DFT results

Crystal; Symmetry; Case; measured; Theory; Remark; Result
YGe2NbO8; I-4, no. 82; -; -; MACE-MPA-0 (machine-learned potential); -; "arithmetic mean of the Voigt and Reuss shear moduli 69.91 GPa; VRH Young's modulus 186.2 GPa; elastic modulus C11 338.3 GPa; elastic modulus C12 154.0 GPa; elastic modulus C13 125.0 GPa; elastic modulus C33 221.9 GPa"
β-mercury(II) sulfide; -; -; C11 = 81.3 GPa (β, 300 K), C12 = 62.2 GPa (cubic), C44 = 26.4 GPa (cubic); LDA; -; "arithmetic mean of the Voigt and Reuss shear moduli 15.95 GPa; VRH Young's modulus 44.33 GPa; elastic modulus C11 77.72 GPa; elastic modulus C12 61.45 GPa; elastic modulus C44 24.98 GPa; Hill-averaged Poisson ratio 0.390"
ordered Ga0.5Al1.5O3; R3, no. 146; +2.25% [1-100]/[11-20] shear strain; -; PBE+D3; doubtful: it includes the strain energy of another functional's geometry; strain energy per atom 1.934 meV/atom
In6PNAs4; Pmm2; +2.4% biaxial strain in the (001) plane, other dimensions held; -; PBEsol; -; "avg. NN distance rNN 2.486 Å; d_min(As–first shell) 2.638 Å; largest As–ligand distance in the first coordination shell 2.720 Å"
WSiC2; Cm, no. 8; -0.8% biaxial strain parallel to (001); -; PBEsol; -; average volume per atom 11.4 Å³/atom
rutile titanium(IV) oxide; -; -; smallest direct gap = 3.2 eV (rutile); PBEsol; -; calculated direct gap Eg,dir 1.863 eV
antiperovskite Ca3PbO; Pm-3m; -; -; revPBE+D3(BJ); without LO-TO splitting; maximum zone-center phonon frequency (no LO-TO splitting) 297 cm⁻¹
zirconium(IV) silicate (ZrSiO4); P-3m1, no. 164; -; ZrSiO4 (I41/amd): volume = 10.99 Å³/atom (diffraction); MACE-MPA-0 (machine-learned potential); -; average volume per atom 23.2 Å³/atom
cubic perovskite barium metatitanate; -; under uniaxial strain of +2% in the [001] direction, other dimensions fixed; -; LDA; -; "strain energy per atom 4.624 meV/atom; stress along the uniaxial loading direction (positive for tension) 6.224 GPa"
ordered W0.5Mo0.5SSe; -; two-dimensional structure; -; r2SCAN; -; mh* (harmonic average over directions) 0.486 m_0
ZnO; F-43m; +1.6% uniaxial strain along [111]; ZnO (P63mc): highest zone-centre phonon = 552 cm⁻¹ (the silent B1 mode, at 10 K, by inelastic neutron scattering, on a single crystal); PBE; without LO-TO splitting; maximum zone-center phonon frequency (no LO-TO splitting) 357 cm⁻¹
Th2FeN3 (thorium iron nitride); Immm, no. 71; -; -; LDA; -; D(E) averaged from about 0.4 eV below to about 0.4 eV above EF 0.400 states/eV per atom